First-principles data

HSE06 hybrid DFT predicts that BeCdHgS3 [P3m1, No. 156] has a calculated smallest valence-to-conduction band gap at the same k-point of 1.870 eV and a hole effective mass (harmonic mean over directions) of 0.445 m₀.
GW (G0W0 from HSE06) predicts that BiN2F5 [Immm, No. 71] has a calculated smallest valence-to-conduction band gap at the same k-point of 7.423 eV.
r²SCAN-L gives As4Se2S3 [C2/c, No. 15] a calculated smallest valence-to-conduction band gap at the same k-point of 1.005 eV.
HSE06 hybrid DFT predicts that Zr2Hf2S7Se [Cm, No. 8] (under 8 GPa pressure) has a calculated smallest valence-to-conduction band gap at the same k-point of 0.601 eV.
HSE12 gives niobium pentaiodide (NbI5) [P-1, No. 2] (under 8 GPa pressure) a calculated smallest valence-to-conduction band gap at the same k-point of 0.935 eV.
WC gives TiRuAl2 [F-43m] (+2.25% biaxial strain in the (111) plane, other dimensions held) a calculated smallest valence-to-conduction band gap at the same k-point of 0.386 eV.
HSE06 hybrid DFT gives Nb2CoIrSi2 [P-4m2, No. 115] a calculated smallest valence-to-conduction band gap at the same k-point of 1.327 eV.
B1WC predicts that Mg2ZnBN3 [P63/mmc, No. 194] has a calculated smallest valence-to-conduction band gap at the same k-point of 2.059 eV.
mTASK predicts that In2MoO6 [I-42m] has a calculated smallest valence-to-conduction band gap at the same k-point of 3.826 eV.
In the lab, MgGeN2 (Pna21) shows a band gap of 4.28 eV (film, optical transmittance). HSE06 hybrid DFT gives magnesium germanium nitride (MgGeN2) [R-3m, No. 166] a calculated smallest valence-to-conduction band gap at the same k-point of 4.356 eV and a hole effective mass (harmonic mean over directions) of 0.648 m₀.
HSE06 hybrid DFT predicts that CdB2O4 [I4/m] (-3.6% uniaxial strain along [001], other dimensions held) has a calculated smallest valence-to-conduction band gap at the same k-point of 5.116 eV, a hole effective mass (harmonic mean over directions) of 1.494 m₀, a strain-induced change in total energy of 17.89 meV atom⁻¹ and a uniaxial stress (tension positive) of -14.62 GPa.
Hartree-Fock predicts that BeCd5S2Te4 [P3m1, No. 156] has a calculated smallest valence-to-conduction band gap at the same k-point of 6.816 eV.